Computed values

compound; symmetry; system; observed; functional; remark; result
magnesium zinc oxide (MgZnO2); R3m; 2 GPa; MgZnO2 (alloy, P63mc): band gap 4.5 eV (film); rSCAN; -; theoretical lowest direct band-gap energy E_dir 2.248 eV
Ga6N5P; P3m1; -; -; MS2; -; DOS near EF (about ±0.4 eV) 0.038 states/eV per atom
Zn4GeSiO8; P3m1; -; -; DFT (LDA); -; theoretical lowest direct band-gap energy E_dir 1.891 eV
indium gallium aluminum nitride (In2Ga3AlN6); Pm; biaxial ε∥ = -0.75%, (001) plane; -; GFN1-xTB (tight binding); -; volume per atom 14.1 Å³/atom
A-type dipraseodymium trioxide; -; biaxial ε∥ = -1%, (10-10) plane; -; DFT-PBE; -; "DOS near EF (about ±0.2 eV) 1.811 states/eV per atom; electron spin polarization in an energy window around EF 100 %; highest spin moment of any atom 1.874 μB; elastic strain energy 1.294 meV per atom; mean in-plane stress σ∥ (positive = tensile) -1.358 GPa"
wurtzite gallium monophosphide; -; [0001] axis strained uniaxially by -1.6%; -; BLYP+D3; -; "elastic strain energy 3.125 meV per atom; applied uniaxial stress (σ > 0 for tension) -2.932 GPa"
lead hafnium titanium oxide (Pb3HfTi2O9); P4/mmm; -; -; DFT-PBE; -; ΔEf -2.33 eV per atom
Zn3SiO5; P4/nmm; ε_biax = +1% in the (001) plane, all other strains zero; -; DFT (LDA); -; electron band mass 0.27 m₀
Ga2PN; P-4m2; 4 GPa; -; DFT-PBE; -; "unit-cell parameter a 3.528 Å; unit cell dimension c 4.957 Å; ρ 4.964 g cm⁻³; mean nearest-neighbour distance 2.102 Å; d_min(Ga–first shell) 2.042 Å; distance from Ga to its farthest first-shell neighbor 2.283 Å"
tungsten tetraboride; Immm; -; -; DFT-PBEsol; -; ΔEf -0.16 eV per atom
klockmannite cupric selenide; -; 9 GPa; -; SCAN; -; DOS near EF (about ±0.4 eV) 0.282 states/eV per atom
Bi2Te3; -; sheet; -; PBE+D3; -; electron affinity χ 4.16 eV
GeSiC2; P-4m2; ε_biax = -2.25% in the (001) plane, all other strains zero; -; HSE06@PBE; -; theoretical lowest direct band-gap energy E_dir 2.744 eV
yttrium scandium gallium nitride (Y2Sc2GaN5); R3m; -; -; DFT-PBE; -; theoretical lowest direct band-gap energy E_dir 1.127 eV
hafnium titanium vanadium nitride (HfTiVN3); I4mm; biaxial ε∥ = -2.4%, (001) plane; -; MACE-MPA-0 (machine-learned potential); -; "elastic strain energy 22.04 meV per atom; mean in-plane stress σ∥ (positive = tensile) -15.46 GPa"
MnP-type chromium(III) phosphide; Pnma; biaxial ε∥ = -1.5%, (100) plane; -; AM05; -; DOS near EF (about ±0.2 eV) 0.841 states/eV per atom
In3AlGa2As6; P31m; -; -; B3LYP; -; theoretical Eg 1.03 eV
nickel monoaluminide; P-3m1; -; -; rev-vdW-DF2; -; "DOS near EF (about ±0.2 eV) 0.695 states/eV per atom; average band velocity magnitude at EF 3.765 10⁵ m/s"
In3As2Sb; P3m1; -; -; PET-OMAD-S (machine-learned potential); -; volume per atom 30.3 Å³/atom
silver indium ditelluride; R3m; biaxial ε∥ = +0.8%, (11-20) plane; unstrained AgInTe2 (I-42d): volume 33.02 Å³/atom (diffraction); PET-MAD-S 1.6 (machine-learned potential); -; volume per atom 34.4 Å³/atom
gallium aluminum antimonide (Ga3Al2Sb5); R3m; -; Al0.4Ga0.6Sb (alloy, F-43m): band gap 1.16 eV (300 K, cast ingot, p-type 8.6e17 to 2.8e18 cm-3, optical); DFT-PBE; -; theoretical Eg 0.38 eV
lead chromium oxide (PbCr2O4); Ama2; -; -; PBE+U; -; highest spin moment of any atom 2.960 μB
cadmium mercury telluride (Cd3HgTe4); P-43m; biaxial ε∥ = -1%, (001) plane; -; DFT (LDA); -; "ρ 6.585 g cm⁻³; mean nearest-neighbour distance 2.777 Å; d_min(Te–first shell) 2.775 Å; distance from Te to its farthest first-shell neighbor 2.790 Å; εzz (z normal to the (001) plane) 1.386 %"
GeGa2Te4; R3m; biaxial ε∥ = +0.8%, (0001) plane; -; DFT (LDA); -; volume per atom 26.0 Å³/atom
lanthanum tantalum oxide (La3TaO7); C2221; -; -; MACE-MPA-0 (machine-learned potential); -; volume per atom 15.5 Å³/atom
alpha-quartz SiO2; P3221; -; volume 12.56 Å³/atom (diffraction); MACE-MPA-0 (machine-learned potential); -; volume per atom 13.4 Å³/atom
tantalum molybdenum carbide (TaMoC2); R-3m; -; -; DFT-PBEsol; -; "DOS near EF (about ±0.2 eV) 0.436 states/eV per atom; average band velocity magnitude at EF 5.912 10⁵ m/s"
MoAl2 intermetallic; P4/mmm; biaxial ε∥ = -0.75%, (001) plane; -; PET-OMat-S (machine-learned potential); -; min. optical phonon freq. at Γ (imag. as negative) 155.7 cm^-1
titanium germanide (TiGe); P63/mmc; -; -; DFT-PBE; without LO-TO splitting; highest optical phonon frequency at Γ 317 cm^-1
FeB-type YCu; Pnma; -; -; DFT-PBEsol; -; volume per atom 20.7 Å³/atom
Cu4ClI3; Cm; [001]–[010] shear strain: +1.8%; -; DFT-PBEsol; -; "direction-averaged hole mass mh (harmonic mean) 0.533 m₀; elastic strain energy 0.355 meV per atom; stress in shear 0.263 GPa"
cadmium lead oxide (CdPbO2); -; nanosheet; -; HSE03; -; theoretical Eg 2.27 eV